crystal; space group; system; functional; result; measured
MnAg; #221; with the lattice vectors of CdAg; r2SCAN meta-GGA; total magnetic moment per atom 2.22 μ_B/atom; -
alpha-quartz SiO2; -; -1% (0001) biaxial strain; revPBE; calculated minimum direct energy gap 6.084 eV; unstrained SiO2 (P42/mnm): optical gap 8.75 eV (single crystal, 290 K, optical absorption threshold)